DFT results

formula, space group, theory, ΔHf [eV per atom], experiment
Al1 Ir1 Se3, "R-3, #148", r2SCAN+rVV10, -0.6, -
Na2BiSbS4, P21/m, r2SCAN, -0.8, -
Be1 Li2 S4 Si1, "I-42m, #121", HSE06, -1.1, -
Co2 Pt1, "Immm, #71", r2SCAN, -0.1, -
CaScTe2, R-3m, r2SCAN, -1.6, -
zinc-blende BeSe, F-43m, r2SCAN+rVV10, -0.9, -
strontium gallium tantalate (Sr2GaTaO6), "I4/m, #87", r2SCAN, -3.1, -
La1 O11 Sr2 Ta3, "Pn-3, #201", PBE0, -3.1, -
Cu1 O2 Yb1, "R-3m, #166", r2SCAN+U, -2.4, -
hexagonal Mn3Ge, -, r2SCAN, -0.1, -
Ta3VRe4, Im-3m, r2SCAN, -0.4, -
LaTh2H6, I4/mmm, r2SCAN, -0.6, -
phosphorus(III) fluoride (PF3), "Pnma, #62", PBE0, -2.5, -
Ga8 Rh1, "I4/mcm, #140", r2SCAN, -0.2, -
Mg1 O3 Pt1, "P2_1/c, #14", r2SCAN, -1.5, -
ordered Zr0.5Ti0.5O2, "P2_1, #4", r2SCAN+rVV10, -3.5, "ZrTiO4 (alloy, Pbcn): formation enthalpy -2024 kJ/mol (298 K, oxide-melt solution calorimetry)"
Ga1 Nd6 Y1, "P4/mmm, #123", r2SCAN, -0.1, -
ordered Hf0.5Ti0.5O2, "P2_1, #4", r2SCAN, -3.5, "HfTiO4 (orthorhombic alpha-PbO2 type, disordered, Pbcn): formation enthalpy -2034 kJ/mol (powder, 298 K, oxide-melt solution calorimetry with tabulated oxide enthalpies)"
B2 Hg1 Se2, "P-3m1, #164", r2SCAN+rVV10, -0.2, -
Mg4Sn3O10, P-1, r2SCAN, -2.4, -
HfZrO4, Cmmm, r2SCAN, -3.7, -
Os2 Ti1 Zn1, "Fm-3m, #225", r2SCAN, -0.2, -
CaGe5P6Se17S, Pc, r2SCAN+rVV10, -0.3, -
Cu1 Lu1 Te3 Zn1, "R3m, #160", r2SCAN+rVV10, -0.8, -